Calculated properties

r²SCAN run on monoclinic AgInGa₄Te₈ (space group C2), Cd at the Ga position (site 2 of 3), x_Cd = 12.5% finished: a = 8.782 angstrom, lattice constant b = 12.00 angstrom, cell length c = 8.693 angstrom, avg. dopant–NN distance (4 neighbors) = 2.810 angstrom, volume change per atom = 0.887 %
r²SCAN run on orthorhombic Ti₅Ga₂Sn (space group Fmmm), Sb at the Sn position, 1 out of 4 finished: a = 9.695 angstrom, lattice constant b = 9.712 angstrom, cell length c = 11.65 angstrom, avg. dopant–NN distance (10 neighbors) = 2.844 angstrom, volume change per atom = -0.185 %
r²SCAN run on VB (space group I41/amd) finished: a = 2.991 angstrom, cell length c = 16.07 angstrom, D_calc = 5.707 g/cm³, mean nearest-neighbour distance = 2.013 angstrom, shortest interatomic distance = 1.800 angstrom; vs expt.: VB (Cmcm): density 5.6 g/cm³ (specific gravity)
HSE run on NaC (space group Immm) finished: a = 4.151 angstrom, lattice constant b = 5.396 angstrom, cell length c = 6.330 angstrom, D_calc = 1.640 g/cm³, mean nearest-neighbour distance = 1.920 angstrom, shortest interatomic distance = 1.251 angstrom; vs expt.: a = 4.189, b = 5.386, c = 6.401 Å (diffraction, on the paper's own axes); NaC (tetragonal, I41/acd): density 1.575 g/cm³
r²SCAN run on monoclinic MgMoF₅ (space group C2/c) (remark: not the ground state) finished: a = 8.623 angstrom, lattice constant b = 6.395 angstrom, cell length c = 7.505 angstrom
r²SCAN run on 3R-copper indium oxide, Ag at the In position, 1 out of 7 finished: a = 3.314 angstrom, cell length c = 17.39 angstrom, avg. dopant–NN distance (6 neighbors) = 2.283 angstrom, volume change per atom = 0.238 %
r²SCAN run on monoclinic In₄N₃P (space group Pm), As at the N position (site 2 of 3), 1 out of 12 finished: a = 6.116 angstrom, lattice constant b = 3.733 angstrom, cell length c = 6.485 angstrom, avg. dopant–NN distance (4 neighbors) = 2.538 angstrom, volume change per atom = 3.999 %
r²SCAN run on rhombohedral ordered In₀.₅Ga₀.₅AlO₃ (space group R-3), Sn at the In position, 1 out of 4 finished: a = 5.098 angstrom, cell length c = 14.15 angstrom, avg. dopant–NN distance (6 neighbors) = 2.163 angstrom, volume change per atom = 1.149 %
r2SCAN+D3(BJ) run on monoclinic Hf₃S₄Te₂ (space group C2/m), Nb at the Hf position (5-fold site), 1 out of 9 finished: a = 15.12 angstrom, lattice constant b = 3.684 angstrom, cell length c = 8.875 angstrom, avg. dopant–NN distance (5 neighbors) = 2.511 angstrom, volume change per atom = -1.538 %
r²SCAN run on fergusonite LuNbO4 (space group C2/c), Sn substituting for Lu, 1 in 4 finished: a = 6.958 angstrom, lattice constant b = 10.86 angstrom, cell length c = 5.031 angstrom, avg. dopant–NN distance (8 neighbors) = 2.319 angstrom, volume change per atom = -0.078 %
r²SCAN run on tetragonal ScV₂ (space group I4/mmm) finished: a = 3.210 angstrom, cell length c = 9.784 angstrom, D_calc = 4.838 g/cm³, mean nearest-neighbour distance = 2.614 angstrom, shortest interatomic distance = 2.460 angstrom
GGA-PBEsol run on triclinic ordered Sn₁.₅Si₂.₅Ge₃C (space group P1), In at the Sn position (next to 1 C), 1 out of 6 finished: a = 3.824 angstrom, lattice constant b = 6.729 angstrom, cell length c = 12.77 angstrom, average distance from the dopant site to its nearest neighbor = 2.235 angstrom, volume change per atom = -0.285 %
r²SCAN run on tetragonal HfPd₁₂In₃ (space group P4/mmm), Pt at the Pd position (site 2 of 5), 1 out of 24 finished: a = 3.992 angstrom, cell length c = 16.02 angstrom, avg. dopant–NN distance (12 neighbors) = 2.827 angstrom, volume change per atom = 0.023 %
r²SCAN run on InGa5Sb6 (space group P-4m2) finished: a = 4.383 angstrom, cell length c = 18.64 angstrom
r²SCAN run on tetragonal Nb₃B₂ (space group P4/mbm), Lu at the Nb position (6-fold site), x_Lu = 16.7% finished: a = 6.301 angstrom, cell length c = 3.331 angstrom, avg. dopant–NN distance (6 neighbors) = 2.577 angstrom, volume change per atom = 4.172 %
r²SCAN run on cubic Tl₂ReCl₆ (space group Fm-3m) (remark: not the ground state) finished: a = 9.898 angstrom
r²SCAN run on chalcopyrite CdSiAs2 (space group I-42d) finished: a = 5.922 angstrom, cell length c = 10.92 angstrom; vs expt.: a = 5.884, c = 10.882 Å (chalcopyrite, 298 K)
r²SCAN run on hexagonal Pt₂Si₃ (space group P6₃/mmc), Rh at the Si position (6-fold site), x_Rh = 4.17% finished: a = 3.910 angstrom, cell length c = 12.03 angstrom, avg. dopant–NN distance (6 neighbors) = 2.689 angstrom, volume change per atom = 0.178 %
r²SCAN run on TiCoSn (space group Pnma), Pb substituting for Sn, 1 in 8 finished: a = 8.324 angstrom, lattice constant b = 4.103 angstrom, cell length c = 5.945 angstrom, avg. dopant–NN distance (10 neighbors) = 2.851 angstrom, volume change per atom = 0.514 %
r²SCAN run on tetragonal MgBi₂O₆ (space group P4₂/mnm), Nb at the Bi position, 1 out of 8 finished: a = 4.833 angstrom, cell length c = 9.681 angstrom, avg. dopant–NN distance (6 neighbors) = 2.003 angstrom, volume change per atom = -1.203 %
r²SCAN run on tetragonal Zr₄GaSi (space group I422), Al at the Ga position, 1 out of 4 finished: a = 6.666 angstrom, cell length c = 5.386 angstrom, avg. dopant–NN distance (10 neighbors) = 2.830 angstrom, volume change per atom = 0.361 %
r²SCAN run on La2Ir4NiGe3 (space group P-4m2), In substituting for Ir (site 1 of 3), 1 in 12 finished: a = 4.212 angstrom, cell length c = 10.49 angstrom, avg. dopant–NN distance (4 neighbors) = 2.695 angstrom, volume change per atom = 1.710 %
r²SCAN run on Y8Bi3SbTe4 (space group R-3m), Br substituting for Te (site 1 of 2), 1 in 8 finished: a = 8.835 angstrom, cell length c = 21.47 angstrom, avg. dopant–NN distance (6 neighbors) = 3.278 angstrom, volume change per atom = -0.167 %
r²SCAN run on tetragonal MoPd₆Zn (space group P4/mmm), Nb at the Mo position, 1 out of 4 finished: a = 3.899 angstrom, cell length c = 7.757 angstrom, avg. dopant–NN distance (12 neighbors) = 2.749 angstrom, volume change per atom = 0.388 %